HSE12s gives Ti2HfBi in P4/mmm a volume of 20 A^3/atom.
HSEsol predicts that In3Ca in Pm-3m (remark: doubtful) has an avg. Fermi velocity vF of 9.575 10⁵ m/s.
r²SCAN gives B2 PdMn (-1.2% (001) biaxial strain) (remark: not the ground state) a lowest zone-centre optic mode frequency (negative when imaginary) of 198.4 cm-1.
PET-OMat-S (machine-learned potential) gives AlZn2AuTe4 in I-42m (at the lattice parameters of AgZn2AlTe4) a lowest zone-centre optic mode frequency (negative when imaginary) of 29.11 cm-1.
r²SCAN gives K4SiCN4 in C2/m a volume of 20 A^3/atom.
MACE-MPA-0 (machine-learned potential) gives BaPt3 in R-3m (remark: without LO-TO splitting) a highest-frequency Γ mode without LO–TO splitting of 161 cm-1.
GGA-PBEsol predicts that AlYF6 in Fm-3m has a GH of 42.86 GPa, a Hill-averaged Young's modulus of 112.1 GPa, a C11 of 247.6 GPa, a C12 of 22.42 GPa and a C44 of 19.42 GPa.
r²SCAN gives CuInSe2 in I-42m an average electron effective mass of 0.26 m₀. As measured, CuInSe2 (chalcopyrite, I-42d) has an electron mass of 0.09 m_e.
GGA-PBEsol predicts that AuNi4 in C2/m (remark: doubtful: it relaxed to a cell whose proportions differ from the given one's by over 8%) has a lowest zone-centre optic mode frequency (negative when imaginary) of 58.63 cm-1.
GGA-PBEsol gives Sc2S2Te in Immm (+3% (100) biaxial strain) a volume of 25 A^3/atom.
MS-B86bl predicts that VW in Fd-3m (remark: doubtful) has an avg. Fermi velocity vF of 5.073 10⁵ m/s.
HSE gives orthorhombic ScGdO3 (uniaxial strain ε = +1% along [100]) a maximum local spin moment of 6.931 μ_B, an energy relative to the unstrained structure of 0.966 meV per atom and a uniaxial stress σ (positive in tension) of 2.481 GPa.